Simulation summary

Crystal  Space group  System  Theory  Calculated minimum direct band gap [eV]  experimental value
cubic PbCl2  Fm-3m, cubic  +3% [110] uniaxial strain  LDA  3.505  PbCl2 (Pnma): band gap = 4.86 eV (probably a direct gap, at an unstated temperature, from optical spectra, on microcrystals embedded in NaCl)